Computed values

## Pt2CuGa2 (P-3m1)
PET-OMat-S (machine-learned potential) results
atomic volume: 16.3 Å3/atom

## In5P2As2Sb (R3m)
r²SCAN+SOC results
atomic volume: 28.6 Å3/atom

## Hf2MoPd (P4/mmm)
PET-MAD-S 1.6 (machine-learned potential) results
atomic volume: 18.2 Å3/atom

## InGaPAs (P3m1)
GGA-PBEsol results
atomic volume: 24.0 Å3/atom

## Au2In2TeSe3 (C2)
GGA-PBEsol results
atomic volume: 26.9 Å3/atom

## AlB3N4 (P-4m2), +2.4% biaxial strain in the (001) plane
CHGNet 0.3.0 (machine-learned potential) results
atomic volume: 7.1 Å3/atom

## Cd2HfO4 (C2/m)
LDA results
atomic volume: 12.9 Å3/atom

## CaGa3Al (I4mm), at 4 GPa
SevenNet-0 (machine-learned potential) results
atomic volume: 19.6 Å3/atom

## NaLiCl2 (Amm2)
r²SCAN+D3(BJ)-ATM results
atomic volume: 23.2 Å3/atom

## CsYHgF6 (P312), +2% uniaxial strain along [0001]
PET-MAD-S 1.6 (machine-learned potential) results
atomic volume: 22.7 Å3/atom

## Cu3Mn (R-3m)
PET-OMat-S (machine-learned potential) results
remark: not the ground state
atomic volume: 11.9 Å3/atom

## IrBiS (Pca21)
PET-OMAD-S (machine-learned potential) results
atomic volume: 19.3 Å3/atom

## InGeGaTe3 (C2)
MACE-MPA-0 (machine-learned potential) results
atomic volume: 28.2 Å3/atom

## Zn3Al (I4/mmm)
OFR2 results
atomic volume: 14.7 Å3/atom

## CoZrF6 (R-3)
HSE06 results
atomic volume: 16.5 Å3/atom
observed: volume 15.07 Å³/atom (diffraction)

## MgSc2Se2Te2 (P1)
LDA results
atomic volume: 30.6 Å3/atom

## Ti2Ir3Al (P4/mmm)
HISS results
atomic volume: 14.1 Å3/atom

## nitrogen (N) (Cmcm), +1.5% uniaxial strain along [010]
r²SCAN+D3(BJ) results
remark: doubtful: two programs disagree under rev-vdW-DF2
atomic volume: 19.6 Å3/atom

## calcium scandate (CaSc2O4) (Fd-3m)
MS1 results
atomic volume: 13.7 Å3/atom
observed: CaSc2O4 (Pnma): volume 12.20 Å³/atom (diffraction)

## Au2AgZn (P4mm)
AM05 results
atomic volume: 16.0 Å3/atom

## K2Se2P2TeS (P1)
GGA-PBEsol results
atomic volume: 32.2 Å3/atom

## HfFeIrIn (F-43m), +2.4% biaxial strain in the (110) plane
PET-MAD-S 1.6 (machine-learned potential) results
atomic volume: 16.4 Å3/atom

## Zn5S2SeTe2 (R3m), +1% uniaxial strain along [1-100]
MACE-MPA-0+D3(BJ) (machine-learned potential) results
atomic volume: 23.7 Å3/atom

## zinc-blende HgSe (F-43m)
r²SCAN results
atomic volume: 29.6 Å3/atom
observed: volume 27.98 Å³/atom (diffraction)